Formula & Symmetry & Functional & Mean atomic volume [Å3/atom] & measured \\
\hline
C22H12N6NiS4 & P-1 & r2SCAN+rVV10 & 12 & volume 12.11 Å³/atom (293 K, diffraction) \\
ZrSi2 & P6222 & DFT (r2SCAN) & 17 & ZrSi2 (Cmcm): volume 16.79 Å³/atom (diffraction) \\
MnAu6Ga & C2/m & DFT (r2SCAN) & 17 & - \\
Cr2P3 & C2/m & DFT (r2SCAN) & 15 & - \\
Ac4NiAl3O12 & I4/mmm & r2SCAN+U & 12 & - \\
ScCrS3 & R-3 & DFT (r2SCAN) & 19 & - \\
Hf4FeGa3 & Pmm2 & DFT (r2SCAN) & 18 & - \\
EuLuS2 & R-3m & DFT (r2SCAN) & 22 & - \\